DFT results

Within r²SCAN+rVV10, LaTeCl (space group Pnma, no. 62) is found to have a volume of 28.2 Å³/atom. Within r²SCAN+rVV10, Y3Ge3H2 (space group Cmcm, no. 63) is found to have a volume of 17.2 Å³/atom. KLaTe2 (space group I41/amd) was studied in r²SCAN+rVV10, where its volume equals 37.2 Å³/atom. Experiment gives KLaTe2 (R-3m) a volume of 38.36 Å³/atom (diffraction). NaGeI3 (space group P1, no. 1) was studied in r²SCAN+rVV10, where its volume equals 36.0 Å³/atom. Within r²SCAN+rVV10, Bi2Br3Cl3 (space group P-3) is found to have a volume of 29.5 Å³/atom. NaZnSb (space group Pnma) was studied in HSE06+D3, where its volume equals 21.9 Å³/atom. Measurements on NaZnSb (P4/nmm) find a volume of 24.61 Å³/atom (diffraction). Within DFT (r2SCAN), CsAlMo2O8 (space group P-4, no. 81) is found to have a volume of 24.0 Å³/atom. As measured, CsAlMo2O8 (P-3m1) has a volume of 17.87 Å³/atom (diffraction). ThPt2Si2 (space group P4/nmm, no. 129) was studied in DFT (r2SCAN), where its volume equals 17.9 Å³/atom. Hf2ZnN (space group P6_3/mmc, no. 194) was studied in r²SCAN+rVV10, where its volume equals 15.4 Å³/atom. Within DFT (r2SCAN), Li2(BH4)Br (space group Pna2_1, no. 33) is found to have a volume of 12.3 Å³/atom. β-PbO was studied in DFT (PBEsol), where its volume equals 19.4 Å³/atom. As measured, PbO (Pbcm) has a volume of 19.08 Å³/atom (diffraction). La2ZnNiO6 (space group R-3, no. 148) was studied in DFT (r2SCAN), where its volume equals 11.5 Å³/atom. Within r²SCAN+rVV10, ThOF (space group F-43m, no. 216) is found to have a volume of 15.2 Å³/atom. Within DFT (r2SCAN), Na2CO3 (space group C2, no. 5) is found to have a volume of 11.2 Å³/atom. As measured, Na2CO3 (C2/m) has a volume of 11.56 Å³/atom (295 K, diffraction). SrCdSn (space group Pnma, no. 62) was studied in DFT (r2SCAN), where its volume equals 29.2 Å³/atom. SrLaAlO4 (space group I4mm, no. 107) was studied in DFT (r2SCAN), where its volume equals 12.7 Å³/atom. Cs2SeCl6 (space group Fm-3m) was studied in r²SCAN+rVV10, where its volume equals 29.6 Å³/atom. In experiments on it, the volume is 30.00 Å³/atom (diffraction). Within r²SCAN+rVV10, Nb3RhH (space group P4_2/mmc, no. 131) is found to have a volume of 14.2 Å³/atom. ThBe2Ge2 (space group I4/mmm) was studied in DFT (r2SCAN), where its volume equals 16.6 Å³/atom. Within DFT (r2SCAN), NaLi3B4O8 (space group P1, no. 1) is found to have a volume of 10.2 Å³/atom. Within hybrid DFT (HSE06), Ag2Te (space group P21/c) is found to have a volume of 26.3 Å³/atom. Experimentally, it has a volume of 22.56 Å³/atom (297 K, diffraction). Within DFT (r2SCAN), KOCN (space group R3m) is found to have a volume of 19.8 Å³/atom. Within DFT (r2SCAN), YTiO3F (space group C2/m, no. 12) is found to have a volume of 13.6 Å³/atom. SrPdP (space group P-6m2) was studied in DFT (r2SCAN), where its volume equals 22.0 Å³/atom.